Benchmark for Cs2LiScCl6 (R-3m)

Lattice constant a: calculated: PBEsol 7.207 Å; r²SCAN 7.309 Å | experiment: 7.3 Å (12L, powder X-ray diffraction); 7.296 Å (diffraction)
Lattice constant c: calculated: r²SCAN 35.96 Å; PBEsol 35.56 Å | experiment: 36.01 Å (12L, powder X-ray diffraction); 35.989 Å (diffraction)
Volume: calculated: PBE 29.17 Å³/atom; PBEsol 26.66 Å³/atom; PET-MAD-S 1.6 (machine-learned potential) 27.7 Å³/atom; MACE-MPA-0 (machine-learned potential) 29.1 Å³/atom; r²SCAN 27.73 Å³/atom; r2SCAN+rVV10 26.84 Å³/atom; LDA 24.9 Å³/atom; SevenNet-l3i5 (machine-learned potential) 28.99 Å³/atom | experiment: 27.66 Å³/atom (diffraction)